Calculated properties

Formula	Symmetry	System	Functional	Remark	Result	lab value
ordered Hf0.25Zr0.75Se2	C2/m	-	DFT (r2SCAN)	-	atomic volume 26 Å³/atom	-
HfSiO4 (hafnium orthosilicate)	Cmmm	-	DFT (r2SCAN)	-	atomic volume 10 Å³/atom	HfSiO4 (I41/amd): volume = 10.73 Å³/atom (diffraction)
Cd2 Se2 Sn1 Te1	P3m1	at the lattice parameters of SnGe2Se2Te	DFT (LDA)	-	density of states N(E) averaged over approximately EF ± 0.2 eV 0.156 states/eV per atom	-
rhombohedral perovskite lanthanum gallate	-	+0.75% biaxial strain parallel to (0001)	PET-OMAD-S (machine-learned potential)	-	strain energy per atom 1.466 meV/atom; average of the two in-plane principal stresses (tension taken as positive) 2.452 GPa	-
GeTe	-	sheet	DFT-PBEsol	-	⟨dNN⟩ 2.698 Å; vertical height h between the lowest and highest atoms 3.036 Å; lattice parameter a 4.167 Å; b-axis lattice constant 4.223 Å; ⟨d⟩ from the Te site to its 3 NNs 2.809 Å	-
HP3-silicon disulfide	-	-	PET-OMat-S+D3(BJ) (machine-learned potential)	without LO-TO splitting	top zone-centre optical mode 542 cm-1	SiS2 (bulk chain structure of edge-sharing tetrahedra, Ibam): highest zone-centre phonon = 630 cm⁻¹ (Raman)
ordered Zr0.75Hf0.25O2	Pmm2	-	MACE-MPA-0 (machine-learned potential)	-	atomic volume 12 Å³/atom	-
Ge6 Lu4 Ni7	Im-3m	-	DFT-PBE	-	largest single-site spin moment (m_max) 0.000 Bohr magnetons	-
Ca1 Mn1 N2	P6_3/mmc	(0001)-layered antiferromagnetic order	rSCAN	-	largest single-site spin moment (m_max) 3.037 Bohr magnetons	-
ordered In0.5Ga1.5O3	Cm	at p = 3 GPa	DFT-PBEsol	-	atomic volume 11 Å³/atom	-
Al1 P1 S2 Te2	C2	+1.5% biaxial strain parallel to (001)	PBE+D3(BJ)	-	strain energy per atom 0.462 meV/atom; average of the two in-plane principal stresses (tension taken as positive) 0.183 GPa	-
Al1 As2 Tl1	P4/mmm	at p = 3 GPa	DFT-PBEsol	-	dilatation ΔV/V -5.412 %	-
Ba1 Bi1 Na1 O6 Ti1	F-43m	at p = 6 GPa	DFT (r2SCAN)	-	calculated bandgap energy 1.5 eV	-
ordered Sn0.5Ge0.5	P3m1	[0001] axis strained uniaxially by -3.6%	DFT-PBEsol	-	density of states N(E) averaged over approximately EF ± 0.2 eV 0.117 states/eV per atom; uniaxial stress σ (positive in tension) -3.509 GPa	-
Cu2CdTiS4	I-42m	-	DFT (r2SCAN)	-	atomic volume 20 Å³/atom	-
ordered ZnS0.5Se0.5	P-4m2	-	DFT-PBEsol	-	calculated bandgap energy 1.6 eV	-
RbBe2BO3F2	R32	-	mBJ	-	directionally averaged hole effective mass (harmonic mean) 3.709 m_e	-
BaMnP2O7	P-1	-	DFT (r2SCAN)	-	magnetization M 0.0 μ_B/atom	-
Hf1 Pt1 S4	P2/m	-	GW (G₀W₀@PBE)	-	calculated minimum direct band gap 1.604 eV	-
ordered Na0.5Li0.5H	P4/mmm	+1% biaxial strain parallel to (001)	DFT-PBEsol	-	atomic volume 11 Å³/atom	-
WMo3Te8	Imm2	-1.5% biaxial strain in the (010) plane	rev-vdW-DF2	-	atomic volume 25 Å³/atom	-
Ge1 Hf1 In2 O7	Cm	-	SevenNet-0 (machine-learned potential)	-	bulk elastic modulus 111 GPa	-
hcp Nb	P63/mmc	-	optB88-vdW	-	atomic volume 19 Å³/atom	Nb (Im-3m): volume = 18.07 Å³/atom (diffraction)
Ag6CTe	P-6m2	-	PET-OMat-S (machine-learned potential)	-	atomic volume 20 Å³/atom	-
ordered Sn0.125Ge0.875	Cm	-	DFT-PBEsol	-	heat of formation 0.0 eV/atom	-
delafossite silver indium oxide	R-3m	-	LDA (VWN)	-	calculated bandgap energy 0.2 eV	optical gap = 2.1 eV (from a Tauc plot, at an unstated temperature, by diffuse reflectance, on a powder)
Ni1 Ru1 Si2	P2_1	-	MACE-MPA-0+D3(BJ) (machine-learned potential)	-	bulk elastic modulus 240 GPa	-
C1 Ge1 Si2	P3m1	+2% biaxial strain parallel to (0001)	DFT-PBEsol	-	density of states N(E) averaged over approximately EF ± 0.2 eV 0.135 states/eV per atom; strain energy per atom 7.969 meV/atom; average of the two in-plane principal stresses (tension taken as positive) 4.218 GPa	-
LaYAu2Bi4	P4mm	+1% uniaxial strain along [100]	PET-OMat-S (machine-learned potential)	-	atomic volume 28 Å³/atom	-
B1 Ga3 N8 Sc4	Pm	-	PET-OMat-S (machine-learned potential)	without LO-TO splitting	top zone-centre optical mode 1082 cm-1	-
Mo3 N4 Ti1	P2/m	+0.8% biaxial strain parallel to (001)	DFT (r2SCAN)	-	maximum distance from Mo to its first-shell neighbors 2.202 Å; lattice strain perpendicular to the (001) planes -0.385 %	-
Au2 O3 Sc2 Se3	C2	[100] axis strained uniaxially by +0.5%	PET-OMAD-S+D3(BJ) (machine-learned potential)	-	atomic volume 17 Å³/atom	-